{"compound": "orthorhombic PtRh₂Cd", "space_group": "Cmmm", "method": "DFT-PBEsol", "average volume per atom [Å³ per atom]": 15.0}
{"compound": "rock salt yttrium(III) nitride", "space_group": "Fm3̄m", "system": "+1.5% biaxial strain in the (001) plane", "method": "WC", "remark": "without LO-TO splitting", "highest optical phonon frequency at Γ [cm^-1]": 240}
{"compound": "tetragonal Cu₃AgCl₄", "space_group": "I4̄2m", "system": "+0.8% biaxial strain in the (001) plane", "method": "DFT-r2SCAN", "minimum optical phonon frequency ω_min at the Γ point (imaginary modes negative) [cm^-1]": 16.05}
{"compound": "orthorhombic Mg₂Cd₂HgTe₅", "space_group": "Imm2", "method": "OFR2", "average electron effective mass [m_0]": 0.12}
{"compound": "CaIrN", "space_group": "P42/mmc", "method": "HISS", "remark": "doubtful: it relaxed to a cell whose proportions differ from the given one's by over 8%", "elastic constant C33 [GPa]": 128.5, "elastic constant C44 [GPa]": 37.33, "Poisson's ratio from the Hill-averaged bulk and shear moduli": 0.283, "polycrystalline longitudinal sound velocity [km s⁻¹]": 5.218, "aggregate shear-wave velocity VS [km s⁻¹]": 2.870, "Debye characteristic temperature from elastic data [K]": 373.9}
{"compound": "monoclinic V₃Zn₆Al₂Ga", "space_group": "C2/m", "method": "DFT-r2SCAN", "average volume per atom [Å³ per atom]": 13.7}
{"compound": "monoclinic VMo₂S₄", "space_group": "C2/m", "method": "DFT-r2SCAN", "remark": "not the ground state", "electronic density of states near the Fermi level (within about 0.4 eV) [states/eV per atom]": 0.380, "electron spin polarization in an energy window around EF [%]": 28.32, "largest single-site spin moment (m_max) [Bohr magnetons]": 2.196}
{"compound": "orthorhombic OsB2", "space_group": "Pmmn", "method": "DFT-r2SCAN", "average volume per atom [Å³ per atom]": 9.2, "observed": "volume 9.18 Å³/atom (diffraction)"}
{"compound": "Be2Al2Si2P5N", "space_group": "P1", "system": "-3.6% uniaxial strain along [100], other dimensions held", "method": "DFT-PBEsol", "strain-induced change in total energy [meV/atom]": 12.95, "applied uniaxial stress (σ > 0 for tension) [GPa]": -7.447}
{"compound": "WMo2Se2Te4", "space_group": "P3m1", "system": "-2% biaxial strain in the (0001) plane", "method": "r2SCAN+rVV10", "average volume per atom [Å³ per atom]": 23.9}
{"compound": "tetragonal YCuIn₃", "space_group": "I4mm", "method": "WC", "average volume per atom [Å³ per atom]": 22.3}
{"compound": "orthorhombic BaZrAu₂Ga₂", "space_group": "Amm2", "method": "optB88-vdW", "electronic density of states near the Fermi level (within about 0.4 eV) [states/eV per atom]": 0.455}